Calculated properties

MACE-MPA-0 (machine-learned potential) run on Cu3 O1 (P-31m) finished: atomic volume = 11 Å^3/atom
PBEsol run on Al1 As2 Ga2 Sb1 (Imm2) finished: atomic volume = 25 Å^3/atom
MACE-MPA-0 (machine-learned potential) run on Ag1 In1 Se2 (P21) finished: atomic volume = 29 Å^3/atom [experiment: Ag1 In1 Se2 (I-42d): volume 27.27 Å³/atom (diffraction)]
MACE-MPA-0 (machine-learned potential) run on Cs2PdTe2 (Pbam) finished: atomic volume = 40 Å^3/atom
r²SCAN run on NaCu3ZrSe2S2 (Cmm2) finished: atomic volume = 22 Å^3/atom
PBEsol run on Al2 Mo1 N4 W1 (P3m1) finished: atomic volume = 11 Å^3/atom
SevenNet-l3i5 (machine-learned potential) run on Al1 Cu1 O2 (Cmcm) finished: atomic volume = 10 Å^3/atom [experiment: Al1 Cu1 O2 (R-3m): volume 10.04 Å³/atom (diffraction)]
WC run on Al1 Ga1 Mg1 O4 (Imma) finished: atomic volume = 10 Å^3/atom
rVV10 run on Cu1 Ni2 S2 Te4 (Cm) finished: atomic volume = 21 Å^3/atom
PBEsol run on hexagonal Gd2O2S finished: atomic volume = 17 Å^3/atom [experiment: volume 17.12 Å³/atom (diffraction)]
PET-OMat-S+D3(BJ) (machine-learned potential) run on Co2 Pd1 Se12 Ta4 (C2/m) finished: atomic volume = 21 Å^3/atom
PBEsol run on B2 Pr1 Rh3 (P6/mmm) finished: atomic volume = 13 Å^3/atom [experiment: volume 13.37 Å³/atom (diffraction)]
TM run on Co2 Si1 Zn1 (Cmmm) finished: atomic volume = 11 Å^3/atom
MACE-MPA-0 (machine-learned potential) run on NaAuSe2 (P21/c) finished: atomic volume = 26 Å^3/atom [experiment: volume 23.74 Å³/atom (diffraction)]
PBEsol run on Bi1 N2 Sb1 Sr6 (Fm-3m) finished: atomic volume = 27 Å^3/atom
PBEsol run on V4Ru8GaSi3 (Pmmm) finished: atomic volume = 13 Å^3/atom